| compound | symmetry | case | theory | result | observed |
|---|---|---|---|---|---|
| orthorhombic NiKPO4 | Pna21 | - | r2SCAN+U | maximum atomic magnetic moment μ_max 1.69 μB; μ_0M_s 0.00 T; energy of the lowest non-ferromagnetic order relative to the ferromagnetic state -6 meV per magnetic atom | - |
| Sr5Ca3Si4 | Pm | - | r2SCAN+rVV10 | shear modulus μ 24 GPa; Young's modulus E 59 GPa | - |
| ZrAl3-type InPd3 | - | - | DFT-r2SCAN | theoretical bandgap 0.00 eV | - |
| cubic Rb3SbSe3 | P213 | - | DFT-HSE06 | theoretical bandgap 3.13 eV | - |
| orthorhombic SrLiAs | Pnma | - | DFT-r2SCAN | volume 23.2 Å³/atom | volume = 23.13 Å³/atom (295 K, diffraction) |
| trigonal CrLaTeO6 | P-31c | - | DFT-HSE06 | magnetization M 0.00 μB/atom | - |
| orthorhombic AlGa2N3 | Imm2 | - | AFQMC on cohesion (against r2SCAN) | AFQMC correction to the cohesive energy 0.08 eV per atom | - |
| orthorhombic Bi5Pd6Ca3 | Immm | - | DFT-r2SCAN | mass per unit volume 9.37 g cm⁻³; formation energy with respect to competing phases 26 meV atom⁻¹; cohesive energy 3.61 eV per atom; density of states at the Fermi level 0.42 per eV per atom | - |
| SrAg3As2 | C2/m | - | DFT-r2SCAN | formation energy -0.45 eV per atom | - |
| monoclinic BeBaSiO4 | Cm | - | DFT-r2SCAN | formation energy -3.18 eV per atom | - |
| hexagonal Mn3Sn | P63/mmc | - | DFT-r2SCAN | B0 76 GPa | bulk modulus = 64.5 GPa (hexagonal kagome, antiferromagnetic, single crystal, 300 K, resonant ultrasound spectroscopy) |
| hexagonal InPd2La | P63/mmc | - | r2SCAN+rVV10 | magnetization M 0.00 μB/atom | - |
| tetragonal InZn2NaTe4 | I-42m | - | r2SCAN+rVV10 | formation energy -0.57 eV per atom | - |
| monoclinic NiS3O9 | Cc | - | r2SCAN+U | formation energy -1.33 eV per atom | - |
| delta-TiN | - | - | DFT-r2SCAN | volume 9.5 Å³/atom | volume = 9.51 Å³/atom (diffraction) |
| Mn2Fe5Al | P4/mmm | double counting: fixed, bands: pbesol, kelvin: 300 | PBEsol+DMFT at 300 K with a fixed double counting, paramagnetic | DMFT gap in the paramagnetic phase 0.0 eV; largest PM-state long-lived site magnetic moment along one axis calculated with DMFT 2.82 μB; max. local √⟨m_z²⟩ (DMFT) 3.16 μB | - |